Simulation summary

PET-OMat-S (machine-learned potential) predicts that MoB4 in Immm has a lowest Γ-point phonon frequency excluding acoustic modes (imaginary reported as negative) of 391.7 cm^-1.
PBEsol predicts that a (11-20)-oriented Mo1 P1 surface in P-6m2, no. 187 (6.4 Å slab) has a density of states within about 0.2 eV of the Fermi energy of 0.733 states/eV per atom.
r2SCAN predicts that a (111)-oriented antifluorite Na<sub>2</sub>Te surface (12.3 Å slab) has an electron affinity χ of 1.42 eV.
LDA predicts that the (11-20) surface of Hf2CoAuSn2 in R3m (6.6 Å film) (remark: doubtful: it includes the strain energy of another functional's geometry) has an E<sub>surf</sub> of 2.14 J/m2.
PBEsol predicts that Li substituting for Cd in Cd2Ta2O7 in Fd-3m (1 in 8) has an a of 10.42 Å, an average of the 2 shortest interatomic distances from the doping site of 2.022 Å and a ΔV/V (per-atom volumes) of 0.632 %.
r2SCAN predicts that the (010) surface of HfVSi4 in Amm2 (3.6 Å film) has an E<sub>surf</sub> of 2.01 J/m2.
SevenNet-l3i5 (machine-learned potential) predicts that the (11-20) surface of Ga3PAsSb in P3m1 (8.1 Å film) has an E<sub>surf</sub> of 0.48 J/m2.
PET-MAD-S 1.6 (machine-learned potential) gives a sheet of Sb2STe2 in C2/m (1 layer) (remark: doubtful: it includes the strain energy of another functional's geometry) an E<sub>f</sub> of -0.15 eV/atom.
vdW-DF-cx predicts that a free-standing 2D crystal of Al1 Br2 N2 Nb1 in Pm, no. 6 (2-layer) has an energy of cleavage of 0.40 J/m2.
PBE predicts that Ge replacing Al in ordered Ga<sub>0.75</sub>Al<sub>0.25</sub>As in Amm2, no. 38 (1 in every 4 substituted) (remark: doubtful) has a substitution energy of 1.45 eV.
PBEsol predicts that a (100) film of InSb (about 14 Å thick) has a work function φ of 4.33 eV.
SevenNet-0 (machine-learned potential) predicts that ordered In<sub>0.5</sub>Ga<sub>0.5</sub>Sb in P3m1, no. 156 (remark: without LO-TO splitting) has a maximum zone-center phonon frequency (no LO-TO splitting) of 171 cm^-1.
HSE06@PBE predicts that a (110) slab of B1 N1 (around 9 Å in thickness) has a calculated E<sub>g</sub> of 3.78 eV.
LDA gives a (101)-oriented As2 Ca1 Co2 surface in I4/mmm, no. 139 (3.7 Å slab) a density of states within about 0.2 eV of the Fermi energy of 0.759 states/eV per atom and a largest atomic spin magnetic moment of 0.000 Bohr magnetons.
r2SCAN+D3(BJ) gives a neutral Ga vacancy defect (site 1 of 8) in ordered GaSe<sub>0.75</sub>S<sub>0.25</sub> in P3m1, no. 156 (48-atom host supercell) a calculated widest gap in the density of states around E<sub>F</sub> of 1.410 eV and a calculated ε(lowest unoccupied) − ε(highest occupied) of 0.000 eV.
PBE gives ZrTiSi4 in Amm2 a density of states within about 0.2 eV of the Fermi energy of 0.237 states/eV per atom.
LDA predicts that P replacing S (next to 1 Sn and 2 Zr) in a sheet of S6 Sn2 Zr1 (P doping level: 5.56%) (remark: doubtful) has a work function φ of 6.42 eV.
PBEsol gives a (100)-oriented Ba1 Cd1 F1 P1 surface in P4/nmm, no. 129 (8.7 Å slab) (remark: doubtful: it includes the strain energy of another functional's geometry) an E<sub>surf</sub> of 0.68 J/m2.
PET-OMat-S (machine-learned potential) predicts that D022 TaGa<sub>3</sub> has a volume of 16.0 Å^3/atom. When it is measured, the volume is 16.05 Å³/atom (diffraction).
PET-MAD-S 1.6 (machine-learned potential) predicts that a (001)-oriented scheelite-type LuVO<sub>4</sub> surface (8.2 Å slab) has an E<sub>surf</sub> of 0.81 J/m2.
r2SCAN+rVV10 predicts that a (100)-oriented Co2 Ni1 Si6 surface in I4/mmm, no. 139 (5.7 Å slab) (remark: doubtful: it includes the strain energy of another functional's geometry) has an E<sub>surf</sub> of 2.09 J/m2.
PBE gives a (010)-oriented orthorhombic WP<sub>2</sub> surface (22.3 Å slab) a density of states within about 0.2 eV of the Fermi energy of 0.285 states/eV per atom.
PBEsol gives neutral Ti on the Zr site in Al1 Ti2 Zr3 in R32, no. 155 (24-atom host supercell) a density of states within about 0.4 eV of the Fermi energy of 1.212 states/eV per atom.
optB86b-vdW predicts that a (001)-oriented Ga2 Ni3 Sn2 surface in C2/m, no. 12 (14.7 Å slab) has a calculated E<sub>g</sub> of 0.00 eV.
PBE+D3(BJ) predicts that a (111) slab of cubic diamond (C) (slab thickness 16.5 Å, H-passivated) (remark: doubtful: it includes the strain energy of another functional's geometry) has a surface energy referenced to the bulk and molecular H<sub>2</sub> of -0.731 J/m2.
PBE+D3(BJ) predicts that a neutral Ga-on-S antisite in Ga4TeSe2S in P3m1 (32-atom cell) has an average outward relaxation of the first-neighbor shell around the defect of 0.078 Å and a maximum change in position of a host atom of 0.143 Å.
PET-OMAD-S+D3(BJ) (machine-learned potential) predicts that Sr2MgB2S6 in C2/m has an E<sub>f</sub> of -1.37 eV/atom.
PBEsol gives ordered TaMoAs<sub>0.5</sub>P<sub>1.5</sub> in Cm, no. 8 an E<sub>f</sub> of -0.76 eV/atom.
PBE+D3 gives a neutral Sb vacancy defect (5-fold site) in Cu2 Sb2 Sr1 in P4/nmm, no. 129 (relative to the pure elements, supercell of 30 atoms) (remark: doubtful: it includes the strain energy of another functional's geometry) a formation enthalpy of 2.57 eV.
WC gives ordered Mg<sub>0.5</sub>Zn<sub>0.5</sub>O in R-3m, no. 166 a calculated widest gap in the density of states around E<sub>F</sub> of 2.608 eV and a calculated ε(lowest unoccupied) − ε(highest occupied) of 2.608 eV. In the lab, Mg0.5Zn0.5O (alloy, P63mc) shows a band gap of 4.5 eV (film).
revPBE predicts that a (11-20)-oriented ordered Cd<sub>0.5</sub>Zn<sub>0.5</sub> surface in P-6m2, no. 187 (10.2 Å slab) has a work function φ of 3.51 eV.
PBE+D3(BJ) predicts that a neutral Cs interstitial in alpha-CsCl in Pm-3m (32-atom cell) has a calculated widest gap in the density of states around E<sub>F</sub> of 3.997 eV and a calculated ε(lowest unoccupied) − ε(highest occupied) of 0.066 eV. Measurements on undoped CsCl (Pm-3m) find a band gap of 8.3 eV.